Simulation summary

Bi₂Ag₃RbCs₂ (space group R3̄m, no. 166) by r2SCAN => atomic volume 38 Å³ per atom
Be₂VMg (space group P2/m, no. 10) by r2SCAN => formation energy from the elements 0.1 eV/atom
GdIrO3 (space group P21/c) by r2SCAN (remark: the magnetic order is undecided) => maximum local moment m_max 6.86 μ_B, saturation magnetization 0.00 T, magnitude of the spin polarisation P at the Fermi energy 0.00 %, energy by which FM order is favored over the best competing order -24 meV per magnetic atom
Ta₂AgYTe₆ (space group P3, no. 143) by r2SCAN+rVV10 => mass density 7.63 g cm⁻³, E_compound − E_competing phases 59 meV per atom, E_coh 4.55 eV/atom, D(EF) 0.40 per eV per atom
MgSrOS (space group Cmcm, no. 63) by r2SCAN => computed smallest direct gap 3.38 eV
RuCaO₅ (space group P2₁/c, no. 14) by r2SCAN => mass density 3.63 g cm⁻³, E_compound − E_competing phases 96 meV per atom, E_coh 4.69 eV/atom
Pb2AsI (space group R-3m), (10-14) surface by r2SCAN+rVV10 => E_surf 0.4 J/m^2
K4Mg2TiIrO6F6 (space group I4/mmm), element: Ir by PBEsol+U+V => mean linear-response U 4.99 eV, average intersite interaction V with the ligands from linear-response theory 1.39 eV, d-projected weight at the valence-band maximum (VBM) within PBEsol+U+V 18 %
Ir₂₇Ni₁₈PaTh₈ (space group P6/mmm, no. 191) by r2SCAN => atomic volume 16 Å³ per atom
TlPd₃ (space group P6₃/mmc, no. 194) by r2SCAN => relative excess of the density of states just below the Fermi level over that just above 64 %, lesser of the two DOS values on either side of the Fermi level 0.29 per eV per atom
SrZr2VN5 (space group P21) by r2SCAN => formation energy from the elements -1.5 eV/atom
NiSe₄ (space group I4/mmm, no. 139) by r2SCAN+rVV10 => atomic volume 24 Å³ per atom
CdSnSb2 (space group I-42d), (100) surface by r2SCAN+rVV10 => E_surf 0.6 J/m^2
Bi₃GdO₆ (space group Cm, no. 8) by r2SCAN+rVV10 (remark: the magnetic order is undecided) => net magnetization 0.0 μB/atom
P₂O₅ (space group Pmn2₁, no. 31) by HSE06 => computed smallest direct gap 7.13 eV
Fr₂Te (space group Pnma, no. 62) by r2SCAN+rVV10 => modulus of rigidity 3 GPa, E-modulus 9 GPa
IrPdLa₂O₆ (space group P2₁/c, no. 14) by r2SCAN => computed smallest direct gap 0.51 eV
Ni2Ga2O5 (space group C2) by r2SCAN+U => atomic volume 10 Å³ per atom
In₂PdSiSe₆ (space group P3₁, no. 144) by r2SCAN+rVV10 => computed band gap Eg 1.1 eV
AlCd₂AsS₂ (space group Pmn2₁, no. 31) by r2SCAN+rVV10 => modulus of rigidity 24 GPa, E-modulus 63 GPa
SnFeNiMgSe₄ (space group P6₃mc, no. 186) by r2SCAN+rVV10 (remark: the magnetic order is undecided) => net magnetization 0.2 μB/atom
Au₂Ag₂Mn (space group C2/m, no. 12) by r2SCAN => mass density 13.01 g cm⁻³, E_compound − E_competing phases 44 meV per atom, E_coh 3.31 eV/atom, D(EF) 0.30 per eV per atom
antifluorite Ca₂Si by r2SCAN => formation energy from the elements -0.5 eV/atom; vs observed: Ca2Si (Pnma): formation enthalpy -168 kJ/mol (powder, 298 K, Knudsen effusion mass spectrometry and microbalance)
Ca3WInAs5 (space group Pm) by r2SCAN => formation energy from the elements -0.7 eV/atom